When B2NAs (P-4m2) (+3% strain applied along the [110] axis) is calculated with GFN1-xTB (tight binding), the volume is 9.7 Å³ per atom.

As measured, AlGa2N3 (alloy, P63mc) has a band gap of 4.09 eV (film, photoluminescence peak). When AlGa2N3 (I-4m2) ((001) in-plane biaxial strain of +1%, no out-of-plane cell relaxation) is calculated with GLLB-SC, the calculated band gap Eg is 3.80 eV.

We ran PET-OMAD-S (machine-learned potential) on Li4Zn4As3P (P-43m) and found that its volume is 16.5 Å³ per atom.

When AlB2N2P (P3m1) is calculated with PET-OMat-S (machine-learned potential), the elastic constant C44 is 25.25 GPa, the Poisson's ratio (Hill) is 0.346, the isotropic aggregate VP is 9.570 km/s, the isotropic aggregate VS is 4.641 km/s and the θD^el is 730.4 K.

When wurtzite BN (under +1.5% shear between [1-100] and [0001]) is calculated with PET-OMAD-S (machine-learned potential), the energy relative to the unstrained structure is 1.277 meV per atom and the σ_shear is 4.662 GPa.

When ordered Cd0.5Zn0.5Se (P-4m2) is calculated with PET-OMat-S (machine-learned potential), the volume is 26.6 Å³ per atom.

We ran mBJ on ZrSiC2 (R3m) and found that its hole effective mass mh* harmonically averaged over directions is 0.737 m_e.

We ran GFN1-xTB (tight binding) on BeTe (F-43m) (biaxially strained by +1.2% in the (110) plane) and found that its volume is 21.8 Å³ per atom.

We ran vdW-DF-cx on Ru3TaNb2 (P4/mmm) and found that its E_form is -0.23 eV per atom.

When CdHf2 (I4/mmm) (with the lattice vectors of Hf2Cu) is calculated with DFT-PBEsol, the ⟨dNN⟩ is 2.866 Å and the average distance from the Cd site to its 12 nearest neighbors is 2.957 Å.

We ran DFT-PBE on fcc Cu (biaxially strained by -2.25% in the (001) plane) and found that its in-plane ρ0 × λ (⊥ c) is 6.746 10⁻¹⁶ Ω m², its ρλ figure of merit for c-axis transport is 6.584 10⁻¹⁶ Ω m² and its avg. in-plane stress (+ = tension) is -3.777 GPa.

We ran rev-vdW-DF2 on perovskite-type InSc3B and found that its calculated band gap Eg is 0.00 eV.

When 3C-SiC (F-43m) (+3% strain applied along the [111] axis) is calculated with DFT (LDA), the energy relative to the unstrained structure is 14.42 meV per atom and the longitudinal stress in uniaxial tension (+) or compression (−) is 15.65 GPa.

We ran DFT-PBEsol on V2ZrB6 (R-3m) and found that its isotropic aggregate VP is 10.13 km/s, its isotropic aggregate VS is 6.360 km/s and its θD^el is 1020 K.

When B2NP (P-4m2) (biaxially strained by -0.5% in the (001) plane) is calculated with MS2, the calculated direct band gap is 1.730 eV.

We ran DFT-PBEsol on TlNaO2 (R-3m) (at 3 GPa) and found that its hole effective mass mh* harmonically averaged over directions is 1.073 m_e.

We ran DFT-r2SCAN on RbO3Br (R3m) (biaxially strained by -0.5% in the (0001) plane) and found that its calculated band gap Eg is 4.24 eV.

When L12 Pt3In (Pm-3m) (-0.5% biaxial strain in the (001) plane) is calculated with DFT-PBEsol, the near-Fermi-level density of states (DOS, window half-width ≈ 0.2 eV) is 0.736 states/eV per atom, the average band velocity magnitude at EF is 3.980 10⁵ m/s, the unscreened plasma energy averaged over polarisation directions is 4.967 eV, the unscreened plasma energy in the basal plane is 5.025 eV, the c-axis Drude plasma frequency is 4.849 eV and the product of resistivity and electron mean free path, averaged over directions is 9.437 10⁻¹⁶ Ω m².

In experiments on TiPbO3 (P4mm) at ambient pressure, the volume is 12.68 Å³/atom (298 K, diffraction). We ran DFT-PBE on tetragonal TiPbO3 (at 10 GPa) and found that its volume is 12.0 Å³ per atom.

We ran DFT-PBEsol on OsAl2 (I4/mmm) (+1% biaxial strain in the (110) plane, other dimensions held) and found that its energy relative to the unstrained structure is 4.119 meV per atom and its avg. in-plane stress (+ = tension) is 4.720 GPa.

When unstrained Na (Im-3m) is measured, the resistivity is 4.2 μΩ cm (273 K, printed as conductivity). We ran DFT-PBEsol on Na (Im-3m) (+0.5% biaxial strain in the (110) plane) and found that its room-temperature resistivity is 3.7 μΩ·cm.

Measurements on SnAgLi2 (F-43m) find a volume of 17.58 Å³/atom (diffraction). When SnAgLi2 (F-43m) is calculated with WC, the volume is 17.2 Å³ per atom.

Measurements on unstrained InN (P63mc) find a volume of 15.39 Å³/atom (diffraction). We ran GFN1-xTB (tight binding) on wurtzite InN (P63mc) (-2.4% biaxial strain in the (0001) plane) and found that its volume is 16.9 Å³ per atom.

We ran DFT-PBEsol on cubic BaF2 (+3% strain applied along the [110] axis) (remark: doubtful) and found that its hole effective mass mh* harmonically averaged over directions is 4.054 m_e.

When ordered Sc0.5Ga0.5N (P3m1) is calculated with DFT-PBEsol, the a is 3.359 Å, the c lattice constant is 5.235 Å, the density ρ is 4.633 g/cm^3, the ⟨dNN⟩ is 1.984 Å, the d_min(Ga–first shell) is 1.943 Å and the maximum first-shell bond length around gallium is 2.013 Å.

We ran GFN1-xTB (tight binding) on B3AlP4 (P3m1) and found that its volume is 14.2 Å³ per atom.

When ZrHfCN (P3m1) is calculated with DFT-r2SCAN, the near-Fermi-level density of states (DOS, window half-width ≈ 0.2 eV) is 0.285 states/eV per atom, the average band velocity magnitude at EF is 5.603 10⁵ m/s, the unscreened plasma energy averaged over polarisation directions is 4.470 eV, the unscreened plasma energy in the basal plane is 3.732 eV, the c-axis Drude plasma frequency is 5.664 eV and the product of resistivity and electron mean free path, averaged over directions is 14.38 10⁻¹⁶ Ω m².

In the lab, NiAl (Pm-3m) shows a density of 5.9 g/cm³ (298 K). When NiAl (R-3m) is calculated with DFT-PBEsol, the density ρ is 5.838 g/cm^3, the ⟨dNN⟩ is 2.482 Å, the a is 2.699 Å, the c lattice constant is 11.59 Å and the average distance from the Al site to its 12 nearest neighbors is 2.590 Å.

When Ca3GeAs (Pm-3m) is calculated with DFT-PBEsol, the Poisson's ratio (Hill) is 0.258, the isotropic aggregate VP is 4.708 km/s, the isotropic aggregate VS is 2.691 km/s and the θD^el is 280.6 K.

As measured, unstrained ScS (Fm-3m) has a volume of 17.23 Å³/atom (diffraction). When rock-salt ScS (Fm-3m) (+1% biaxial strain in the (111) plane) is calculated with DFT-PBEsol, the volume is 17.2 Å³ per atom.

We ran GW (G0W0 from PBE) on NiYSb (F-43m) (at 3 GPa) and found that its calculated band gap Eg is 0.90 eV.

When TaVN2 (Pmm2) is calculated with DFT-r2SCAN, the near-Fermi-level density of states (DOS, window half-width ≈ 0.2 eV) is 0.070 states/eV per atom.